Simulation summary

ullmannite-type BiIrTe | r2SCAN | volume 23.6 Å³ per atom
SnGe6C (P3m1), +2.25% uniaxial strain along [0001] | GFN1-xTB (tight binding) | volume 22.5 Å³ per atom
chalcopyrite MgSiAs₂ | LDA | volume 22.9 Å³ per atom
tetragonal ordered VCoSi₀.₅Ge₀.₅ (P-4m2) | HSE06 | volume 13.1 Å³ per atom
orthorhombic GeNb₃C₃Sn (Amm2) | PBEsol | volume 16.6 Å³ per atom
TaTiMo10 (P-1) | HSE06 | volume 15.6 Å³ per atom
rhombohedral ordered Hg₀.₂Zn₀.₈Se₀.₄Te₀.₆ (R3m), +1.2% uniaxial strain along [11-20] | Stillinger-Weber (force field) | volume 27.0 Å³ per atom
GaAl3PAs3 (Cm) | PBEsol | volume 22.2 Å³ per atom
orthorhombic WP₂ (tungsten phosphide) (Cmc2₁), +1% biaxial strain in the (100) plane | MACE-MPA-0 (machine-learned potential) | volume 14.8 Å³ per atom; vs measured: unstrained WP2 (Cmc21): volume 14.64 Å³/atom (diffraction)
TiGeO4 (P21/c) | PET-OMAD-S (machine-learned potential) | volume 9.9 Å³ per atom
monoclinic ordered Sn₀.₂₅Ge₀.₅Si₀.₂₅O₂ (C2/m) | r2SCAN | volume 9.6 Å³ per atom
In3AlAs2Sb2 (Cmm2), +0.5% uniaxial strain along [010] | r2SCAN | volume 30.3 Å³ per atom
MgTiO3 (C2/m) | rigid-ion Morse (force field) (remark: doubtful: it relaxed to a cell whose proportions differ from the given one's by over 8%) | volume 11.6 Å³ per atom; vs measured: MgTiO3 (R-3): volume 10.26 Å³/atom (diffraction)
half-Heusler NiTiSb | MACE-MPA-0 (machine-learned potential) | volume 17.2 Å³ per atom; vs measured: volume 16.87 Å³/atom (diffraction)
monoclinic ordered ZnS₀.₂₅Se₀.₂₅Te₀.₅ (Cm) | N12 | volume 24.4 Å³ per atom
tetragonal ordered Cd₀.₅Hg₀.₅S (P-4m2) | PBEsol | volume 25.0 Å³ per atom
orthorhombic TaTi₂Mo₉ intermetallic (Immm) | PET-OMat-S (machine-learned potential) | volume 15.9 Å³ per atom
Ti3TaC2 (R-3m) | HSE06 | volume 13.2 Å³ per atom
cubic FeCaO₃ | HSE06 | volume 10.7 Å³ per atom
tetragonal BaSiN₂ (I-42d), +2.4% biaxial strain in the (110) plane | PBEsol | volume 14.5 Å³ per atom; vs measured: unstrained BaSiN2 (Cmce): volume 15.09 Å³/atom (150 K, diffraction)
TaRuIrCo (Pmmm) | PBEsol | volume 13.6 Å³ per atom
rhombohedral BaLa₂Fe intermetallic (R3m) | BEEF-vdW | volume 36.6 Å³ per atom
tetragonal Ag₂MgSiTe₄ (I-42m), -3% biaxial strain in the (100) plane | PBEsol | volume 29.8 Å³ per atom
orthorhombic ordered Ga₀.₅Al₀.₅As₀.₇₅P₀.₂₅ (Fmm2) | GFN1-xTB (tight binding) | volume 22.5 Å³ per atom
wurtzite InSb (P63mc), -0.75% uniaxial strain along [0001] | PBEsol | volume 34.5 Å³ per atom; vs measured: unstrained InSb (F-43m): volume 33.85 Å³/atom (diffraction)
tetragonal MgSc₃Co₂ intermetallic (P4/mmm) | r2SCAN+rVV10 | volume 18.2 Å³ per atom
cubic ordered Mg₀.₇₅Zn₀.₂₅O (Pm-3m), at 10 GPa | rigid-ion Morse (force field) | volume 8.9 Å³ per atom
orthorhombic CaAgCuSi₂ (calcium silver copper silicide) (F222) | mBEEF | volume 17.6 Å³ per atom
tetragonal SnGa₄As₂Se (I-42m) | SevenNet-l3i5+D3(BJ) (machine-learned potential) | volume 24.9 Å³ per atom
tetragonal ordered Mg₀.₅Zn₀.₅O (P4/mmm), -0.5% uniaxial strain along [110] | PET-OMAD-S (machine-learned potential) | volume 9.5 Å³ per atom
BiNbO4 (P2/c) | PBEsol | volume 13.1 Å³ per atom; vs measured: BiNbO4 (P-1): volume 13.55 Å³/atom (diffraction)
MgAl4As4Se (R3m) | PBEsol | volume 23.4 Å³ per atom